ZnSiO3 (space group Pnma, no. 62)
functional: rigid-ion Morse (force field)
θ_D from elastic constants: 750.2 K

HfO2 (space group P42/nmc), +1% uniaxial strain along [001]
functional: GW (G₀W₀@PBE)
calculated E_g: 6.16 eV
lab value: unstrained HfO2 (monoclinic, P21/c): band gap = 6.0 eV (approximate)

CuF2 (space group Pbca, no. 61), +1% uniaxial strain along [100]
functional: rVV10
volume: 11.4 Å³/atom
lab value: unstrained CuF2 (P21/c): volume = 11.57 Å³/atom (diffraction)

Sc2GaAlO6 (space group P-6m2, no. 187), -2% biaxial strain in the (0001) plane
functional: DFT (LDA)
volume: 10.2 Å³/atom

La4PdNiO8 (space group C2/m, no. 12)
functional: PET-OMat-S (machine-learned potential)
remark: not the ground state; without LO-TO splitting
maximum zone-center phonon frequency (no LO-TO splitting): 705 cm-1

SnCdSe2, freestanding sheet
functional: vdW-DF-cx
calculated minimum direct energy gap: 1.707 eV

PbGe2C (space group R3m, no. 160)
functional: DFT-r2SCAN
remark: doubtful: it includes the strain energy of another functional's geometry
ΔE_f: 0.65 eV per atom

MnFeNi6 (space group Cmmm, no. 65), -1.5% biaxial strain in the (001) plane
functional: DFT-PBEsol
density of electronic states g(E) within roughly 0.4 eV on either side of the Fermi level: 0.847 states/eV per atom
near-E_F spin polarization: -16.66 %
maximum atom-resolved spin moment: 3.073 μ_B
energy difference ΔE with respect to the unstrained lattice: 4.549 meV/atom
average in-plane stress (tensile positive): -4.678 GPa

NbRuB (space group P-62m), on the lattice of NbFeB
functional: DFT-PBE
remark: doubtful
density of electronic states g(E) within roughly 0.2 eV on either side of the Fermi level: 0.586 states/eV per atom

Cd6S3SeTe2 (space group P3m1), +0.75% uniaxial strain along [11-20]
functional: PET-OMAD-S (machine-learned potential)
energy difference ΔE with respect to the unstrained lattice: 0.196 meV/atom
uniaxial stress (+ tensile, − compressive): 0.301 GPa

YScGa2O6 (space group P2_1/c, no. 14), -3% biaxial strain in the (001) plane
functional: DFT-PBEsol
longest O bond length in the first coordination shell: 2.223 Å
strain along the (001) plane normal: 4.182 %

Ru2Si (space group P6_3/mmc, no. 194)
functional: PET-OMat-S (machine-learned potential)
volume: 13.4 Å³/atom

YAlO3 (space group R-3, no. 148)
functional: DFT (LDA)
theoretical density: 4.979 g/cm³
mean nearest-neighbour (NN) spacing: 1.951 Å
unit-cell parameter a: 5.168 Å
lattice parameter c: 14.18 Å
mean Y-site bond distance (CN = 6): 2.255 Å
lab value: YAlO3 (orthorhombic, Pnma): density = 5.35 g/cm³ (single crystal, undoped)

PdPtSe4O10 (space group P-1, no. 2), +2.4% uniaxial strain along [001]
functional: PBE0@PBE
calculated E_g: 3.10 eV

In4SbAs3 (space group P-43m, no. 215)
functional: PET-MAD-S 1.6+D3(BJ) (machine-learned potential)
shear modulus (VRH average): 22.47 GPa
Hill-averaged Young's modulus: 59.14 GPa
elastic stiffness constant C11: 72.28 GPa
elastic stiffness constant C12: 44.14 GPa
elastic stiffness constant C44: 30.75 GPa
Poisson's ratio (Hill): 0.316

GeS, freestanding sheet, on the lattice of GeSe
functional: DFT-PBE
ionisation energy: 5.24 eV